DFT results

1. ZnHg2Te3 [Cmc21]: PBEsol V/N 32.2 A^3/atom
2. SrMoF₆ [R3̄m, #166]: PBEsol V/N 13.5 A^3/atom
3. K2SnI6 [P21/c]: PBEsol V/N 40.0 A^3/atom
4. GeSe2 [I-42d], -0.5% biaxial strain in the (110) plane: MACE-MPA-0 (machine-learned potential) V/N 28.7 A^3/atom
5. C₁₀H₆S₂ [P1̄, #2]: rVV10 V/N 11.1 A^3/atom [expt.: volume 11.80 Å³/atom (298 K, diffraction)]
6. RbTlAg2Te2 [Pmma], P2/m order with 50% unlike pairs: PET-OMAD-S (machine-learned potential) V/N 31.0 A^3/atom
7. Mg₂Pb₅S₅Se₂ [Cm, #8], uniaxial strain ∥ [010]: -1%: r2SCAN V/N 24.8 A^3/atom
8. Ba₂PtNi₃ [R3̄m, #166]: HSE06 V/N 18.7 A^3/atom
9. Sr₂PtCoSi₂ [P4̄m2, #115], -1.6% (001) biaxial strain: PBEsol V/N 22.5 A^3/atom
10. Ta₂TiSi₂C₅ [P3m1, #156], P3m1 configuration, 20% heteroatomic pairs: r2SCAN V/N 12.4 A^3/atom
11. Pb3O4 [Pbam], +0.5% biaxial strain in the (001) plane: MACE-MPA-0+D3(BJ) (machine-learned potential) V/N 17.3 A^3/atom [expt.: unstrained Pb3O4 (P42/mbc): volume 18.20 Å³/atom (293 K, diffraction)]
12. InCrO₂ [C2/m, #12], -0.75% (010) biaxial strain: r2SCAN V/N 12.5 A^3/atom
13. LaZnPb [P6₃mc, #186]: PBEsol V/N 25.7 A^3/atom
14. CsCoS2 [Immm], -2.25% biaxial strain in the (100) plane: r2SCAN V/N 28.3 A^3/atom
15. W₂Ti₂S₅Se₃ [P3m1, #156]: rev-vdW-DF2 V/N 19.3 A^3/atom
16. PbSn₂Mg₂Te₅ [I4mm, #107]: LDA V/N 29.4 A^3/atom